We ran DFT-PBEsol on Al5CuNbTi in P4/mmm (remark: without LO-TO splitting) and found that its top zone-centre optical mode is 356 cm^-1.
We ran DFT (LDA) on ordered Mg0.25Zn0.75Se in P-43m (remark: without LO-TO splitting) and found that its top zone-centre optical mode is 311 cm^-1.
When ordered Ta0.5Nb0.5Mo4 in Cmmm is calculated with MACE-MPA-0 (machine-learned potential) (remark: without LO-TO splitting), the top zone-centre optical mode is 249 cm^-1.
We ran vdW-DF2 on Zn2LaMg2 in I4/mmm ((110) biaxial strain, ε = -3%) (remark: doubtful: the differences between the cells may be largely numerical noise or rounding; without LO-TO splitting) and found that its top zone-centre optical mode is 312 cm^-1.
When AlCoIrZr in F-43m is calculated with HISS (remark: without LO-TO splitting), the top zone-centre optical mode is 284 cm^-1.
When BiN2F5 in Immm (+2.4% shear deformation between [010] and [100]) is calculated with rVV10 (remark: doubtful: the cell may not be fully relaxed; without LO-TO splitting), the top zone-centre optical mode is 2318 cm^-1.
We ran rVV10 on TiHf2Se3Te3 in P3m1 (at 2 GPa) (remark: without LO-TO splitting) and found that its top zone-centre optical mode is 259 cm^-1.
We ran DFT-r2SCAN on Tl2AlGaS4 in I-42m (remark: without LO-TO splitting) and found that its top zone-centre optical mode is 463 cm^-1.
We ran PET-MAD-S 1.6 (machine-learned potential) on In2Si2S3O3 in P1 (-2% strain applied along the [001] axis) (remark: without LO-TO splitting) and found that its top zone-centre optical mode is 846 cm^-1.
We ran DFT-r2SCAN on ordered Mg0.5Hg0.5S in Cm (remark: without LO-TO splitting) and found that its top zone-centre optical mode is 347 cm^-1.
When LuBa2O3F in P4/nmm is calculated with DFT-HSE06 (remark: without LO-TO splitting), the top zone-centre optical mode is 577 cm^-1.
When ordered Rb0.75K0.25I in Cmmm ((001) biaxial strain, ε = -3%) is calculated with r²SCAN+D3(BJ)-ATM (remark: without LO-TO splitting), the top zone-centre optical mode is 125 cm^-1.
We ran SevenNet-l3i5 (machine-learned potential) on Mg2RuGa3 in R-3m (-1% biaxial strain in the (0001) plane) (remark: without LO-TO splitting) and found that its top zone-centre optical mode is 312 cm^-1.
We ran DFT-r2SCAN on elpasolite AlLiK2H6 (at 4.5 GPa) (remark: without LO-TO splitting) and found that its top zone-centre optical mode is 1618 cm^-1.
We ran DFT-r2SCAN on NiPt5Fe2 in I4/mmm (-1.2% biaxial strain in the (001) plane) (remark: without LO-TO splitting) and found that its top zone-centre optical mode is 233 cm^-1.
When SiO2 in Ibam is calculated with DFT-r2SCAN (remark: without LO-TO splitting), the top zone-centre optical mode is 1230 cm^-1. Experiment gives SiO2 (rutile (stishovite), P42/mnm) a highest zone-centre phonon of 967 cm⁻¹ (Raman scattering).
When Ga5InBP7 in R3m (keeping the InGa5BAs7 lattice) is calculated with DFT-PBEsol (remark: without LO-TO splitting), the top zone-centre optical mode is 645 cm^-1.
When NaScW2O8 in I-4 is calculated with PET-OMAD-S (machine-learned potential) (remark: without LO-TO splitting), the top zone-centre optical mode is 894 cm^-1.
We ran PET-MAD-S 1.6 (machine-learned potential) on PbInSb in P6_3mc (remark: without LO-TO splitting) and found that its top zone-centre optical mode is 122 cm^-1.
We ran DFT-r2SCAN on WTa5 in P-3m1 (remark: without LO-TO splitting) and found that its top zone-centre optical mode is 179 cm^-1.
When AgSeO3 in P2_1/m (keeping the AgTeO3 lattice) is calculated with MACE-MPA-0 (machine-learned potential) (remark: without LO-TO splitting), the top zone-centre optical mode is 773 cm^-1.
When Sn4HfS6Se4 in P3m1 ((0001) biaxial strain, ε = +0.75%) is calculated with rVV10 (remark: without LO-TO splitting), the top zone-centre optical mode is 315 cm^-1.
We ran DFT-PBEsol on Cu2SiSe3 in Imm2 (remark: without LO-TO splitting) and found that its top zone-centre optical mode is 414 cm^-1.
We ran DFT-PBEsol on Sc2HfO2 in Immm (remark: without LO-TO splitting) and found that its top zone-centre optical mode is 501 cm^-1.
We ran DFT-PBEsol on CoLuBN in P4/nmm (remark: without LO-TO splitting) and found that its top zone-centre optical mode is 954 cm^-1.
We ran DFT (LDA) on HgF in I4/mmm (at 2 GPa) (remark: doubtful: it relaxed to a cell whose proportions differ from the given one's by over 8%; without LO-TO splitting) and found that its top zone-centre optical mode is 332 cm^-1.
We ran DFT-PBEsol on ordered Mg0.5Zn0.5S in I-42d (at 1 GPa) (remark: without LO-TO splitting) and found that its top zone-centre optical mode is 361 cm^-1.
We ran PET-OMAD-S (machine-learned potential) on Ga2SiTe in I-42d (remark: without LO-TO splitting) and found that its top zone-centre optical mode is 397 cm^-1.
We ran PET-OMat-S (machine-learned potential) on Mn3HgS2Te2 in P3m1 (remark: not the ground state; without LO-TO splitting) and found that its top zone-centre optical mode is 288 cm^-1.
We ran PET-OMAD-S (machine-learned potential) on Ga3AlPBi3 in Pmm2 (remark: without LO-TO splitting) and found that its top zone-centre optical mode is 349 cm^-1.
When Ga5N2PAs2 in Cm is calculated with DFT-PBEsol (remark: without LO-TO splitting), the top zone-centre optical mode is 556 cm^-1.
We ran DFT-r2SCAN on In7As2Sb5 in R3m (remark: without LO-TO splitting) and found that its top zone-centre optical mode is 210 cm^-1.